First-principles data

formula  symmetry  case  experiment  theory  remark  result
BaCuZnIn  R3m  on the lattice of BaPtZnIn  -  r²SCAN  -  phonon contribution to the basal-plane electrical resistivity at 300 K 32.07 μΩ·cm; c-axis resistivity due to electron-phonon scattering at 300 K 106.3 μΩ·cm; electron-phonon mass enhancement parameter λ 0.758; electron MFP at 300 K 5.215 nm
orthorhombic FrK3Cl4  Cmmm, No. 65  -  -  r2SCAN+SOC  -  E_f -2.19 eV per atom
monoclinic Li2PbGeTe2SSe  Cm, No. 8  -  -  HSE06  -  E_f -0.70 eV per atom
cubic Nb6IrPt  Pm-3, No. 200  -  -  PBEsol  -  E_f -0.43 eV per atom
tetragonal TiAgZnCd  P4mm, No. 99  -  -  LDA  -  computed E_g 0.00 eV
rhombohedral Pt6SnPb5  R32, No. 155  (0001) in-plane biaxial strain of -2.25%, no out-of-plane cell relaxation  -  r²SCAN  -  average nearest-neighbor distance 2.737 angstrom; smallest first-neighbour distance of lead 2.746 angstrom; longest Pb–X distance (X = first-shell neighbor) 2.851 angstrom
monoclinic In2Te  C2/m, No. 12  -4.5% biaxial strain parallel to (001)  -  LDA  -  mean atomic volume 28.1 A^3/atom
cubic RbLuRuH6  F-43m, No. 216  -  -  PET-OMAD-S (machine-learned potential)  -  mean atomic volume 10.8 A^3/atom
tetragonal CaMgZn2Al  I-4m2, No. 119  -  -  SOGGA  -  electronic DOS in a window of about ±0.2 eV centered on the Fermi energy 0.490 states/eV per atom
zircon-type hafnium silicate  -  -  volume 10.73 Å³/atom (diffraction)  r2SCAN+D3(BJ)  -  mean atomic volume 10.7 A^3/atom
monoclinic ScY2AlO6  C2/m, No. 12  in the unit cell of ScIn2AlO6  -  HSE06  -  computed E_g 5.88 eV
orthorhombic CsH2P  Amm2, No. 38  -  -  PBEsol  -  mean atomic volume 20.8 A^3/atom
Ta2In  I4/mmm  on the lattice of V2In  -  HSE06  -  electronic DOS in a window of about ±0.2 eV centered on the Fermi energy 0.436 states/eV per atom; average Fermi velocity 5.912 10⁵ m/s
monoclinic In2GaAlAs4  Pm, No. 6  -  -  r²SCAN  -  highest Gamma-point phonon wavenumber of the calculated cell 350.3 1/cm; energy of mixing ΔE_mix (reference states: In3AlAs4 and Ga3AlAs4, both in space group Amm2) 19.54 meV/atom
LiAgMoO4  I-4  -  -  SevenNet-0 (machine-learned potential)  -  B_0 33 GPa
CdHg2In3Sb3O3  Cm  -  -  B3PW91  -  computed E_g 1.12 eV
In4NSbAs2  Pm  -  -  PBEsol  -  E_f 0.02 eV per atom
rhombohedral InAl3PSb3  R3m, No. 160  -  -  r²SCAN  -  effective mass of electrons 0.18 m₀
orthorhombic PbZnS2  Pmn21, No. 31  -  -  r²SCAN  -  frequency of the lowest Γ-point optical mode (negative values denote imaginary frequencies) 30.34 1/cm
orthorhombic SiSnGe2O8  Imm2, No. 44  -  -  r²SCAN  -  mean atomic volume 9.6 A^3/atom
cubic Nb6IrRh  Pm-3, No. 200  -  -  PET-OMAD-S (machine-learned potential)  -  mean atomic volume 16.7 A^3/atom
orthorhombic Al2NP  Pmn21, No. 31  -  -  PET-OMAD-S (machine-learned potential)  -  B_0 117 GPa
orthorhombic La2InGe3Al4  Amm2, No. 38  -  -  r²SCAN  -  frequency of the lowest Γ-point optical mode (negative values denote imaginary frequencies) 54.79 1/cm
Ba2NiSbO6  Fm-3m  -  -  HSE12  -  electronic DOS in a window of about ±0.4 eV centered on the Fermi energy 0.122 states/eV per atom
tetragonal Ir2InGe  P4/mmm, No. 123  -  -  WC  -  electronic DOS in a window of about ±0.2 eV centered on the Fermi energy 0.268 states/eV per atom; average Fermi velocity 7.551 10⁵ m/s
BaMg2Sb2  P-3m1  -  -  HSE06  doubtful: it includes the strain energy of another functional's geometry  E_f -0.92 eV per atom
rhombohedral In2Ga2S3Se  R3m, No. 160  -1% biaxial strain parallel to (0001)  -  HSE06+D3(BJ)  -  frequency of the lowest Γ-point optical mode (negative values denote imaginary frequencies) 23.93 1/cm
Cu2MnSiSe4  I-42m  +0.8% biaxial strain in the (001) plane  -  r²SCAN  -  maximum spin magnetic moment on a single atom 4.437 μ_B; elastic strain energy 0.691 meV/atom; avg. in-plane stress (+ = tension) 0.637 GPa
orthorhombic In2Al2PSb2As  Pmm2, No. 25  -  -  HSE06  -  computed E_g 0.87 eV
hexagonal Ta4Cr3  P6/mmm, No. 191  uniaxial [0001] strain of +3.6%  -  HISS+SOC  -  electronic DOS in a window of about ±0.2 eV centered on the Fermi energy 0.549 states/eV per atom; elastic strain energy 20.34 meV/atom; uniaxial stress (tension positive) 11.80 GPa
rhombohedral CdGaSbTe  R3m, No. 160  +0.75% biaxial strain parallel to (0001)  -  SevenNet-0 (machine-learned potential)  -  mean atomic volume 33.7 A^3/atom
tetragonal Bi2VSbO8  I-4, No. 82  -  -  PBEsol  without LO-TO splitting  ω_max(Γ) 774 1/cm